DFT results

At the MACE-MPA-0 (machine-learned potential) level, tetragonal GeScInSe4 (I-4m2, tetragonal) (-1% [001] uniaxial strain) shows a volume per atom of 24.6 A^3/atom.

According to DFT-PBEsol, In7GaNSb7 (Cm) has a volume per atom of 30.6 A^3/atom.

According to DFT-PBE, BaMgF2Br2 (Cm) has a volume per atom of 24.2 A^3/atom.

At the DFT-PBE level, orthorhombic Ta5NbC6 (Pmmm, orthorhombic) (+1.5% biaxial strain parallel to (001)) shows a volume per atom of 11.5 A^3/atom.

According to PBE+D3(BJ), Bi2Te2S (R3m) has an E_f of -0.28 eV atom⁻¹.

At the DFT (LDA) level, trigonal TiGeSi2O8 (P3m1, trigonal) shows a volume per atom of 19.4 A^3/atom.

According to mBJ, monoclinic Y5LuTa2O14 (C2/m, monoclinic) has a hole eff. mass (directional harmonic avg.) of 2.857 mₑ.

At the DFT (LDA) level, rhombohedral TaW3 (R-3m, rhombohedral) shows a density of states N(E) averaged over approximately E_F ± 0.4 eV of 1.048 states/eV per atom.

According to DFT-PBEsol, δ-NbN (remark: without LO-TO splitting) has a maximum zone-center phonon frequency (no LO-TO splitting) of 404 cm^-1.

According to PBE+D3(BJ), trigonal Nb2S2SeTe (P3m1, trigonal) has an E_f of -0.88 eV atom⁻¹.

According to HSEsol, trigonal InGa2As2Sb (P3m1, trigonal) has a theoretical electronic band gap of 0.00 eV.

At the DFT (LDA) level, alpha-CuInSe2 (+1.6% biaxial strain parallel to (100)) shows a strain-induced change in total energy of 2.206 meV per atom and an average of the two in-plane principal stresses (tension taken as positive) of 0.915 GPa.

According to DFT-PBEsol, monoclinic ordered Hf0.5Zr0.5O2 (Pc, monoclinic) (-1.5% biaxial strain parallel to (001)) has a hole eff. mass (directional harmonic avg.) of 2.141 mₑ, a strain-induced change in total energy of 7.900 meV per atom and an average of the two in-plane principal stresses (tension taken as positive) of -7.425 GPa.

At the DFT-PBEsol level, monoclinic TiNiGeSi (Pm, monoclinic) shows a volume per atom of 13.9 A^3/atom.

According to PET-MAD-S 1.6+D3(BJ) (machine-learned potential), Al4Se3S (P3m1) (+1.6% biaxial strain in the (0001) plane, other dimensions held) has a strain-induced change in total energy of 4.941 meV per atom and an average of the two in-plane principal stresses (tension taken as positive) of 1.986 GPa.

At the DFT-PBEsol level, tetragonal TiAl (P4/nmm, tetragonal) (ε = -1.5% along [100], all other strain components zero) (remark: doubtful) shows a mean carrier speed at the Fermi energy of 2.695 10⁵ m/s.

At the rVV10 level, MgSiSe3 (Cm) (at 1.5 GPa) shows a theoretical minimum direct energy gap of 0.879 eV.

According to CHGNet 0.3.0 (machine-learned potential), triclinic H2PbAlO2F3 (P-1, triclinic) (+2.4% biaxial strain parallel to (001)) has a volume per atom of 11.8 A^3/atom. As measured, unstrained H2PbAlO2F3 (P-1) has a volume of 11.03 Å³/atom (diffraction).

According to DFT-PBEsol, PbCdS2 (P3m1) (at 4 GPa) has a hole eff. mass (directional harmonic avg.) of 0.582 mₑ.

At the DFT-PBEsol level, cubic NiFe2O4 (Fd-3m, cubic) (under 5 GPa) shows a theoretical electronic band gap of 0.00 eV.

At the PET-OMAD-S (machine-learned potential) level, tetragonal ordered BaCl0.4Br1.6 (P4/n, tetragonal) shows a lowest zone-centre optic mode frequency (negative when imaginary) of 37.62 cm^-1.

According to DFT-PBEsol, 3C-SiC (F-43m) has a volumetric mass density of 3.225 g cm⁻³, an average nearest-neighbor distance ⟨d_NN⟩ of 1.886 Å, a unit-cell edge length a of 4.355 Å and an average of the 4 shortest interatomic distances from the C site of 1.886 Å. As measured, SiC (F-43m) has a density of 3.17 g/cm³ (zincblende, 300 K) and a = 4.36 Å (3C, 300 K).

According to DFT-PBE, TiO2 (anatase) has a volume per atom of 11.7 A^3/atom. When TiO2 (I41/amd) is measured, the volume is 11.36 Å³/atom (diffraction).

According to DFT (LDA), a sheet of GaTe has an E_vac − E_CBM of 3.96 eV.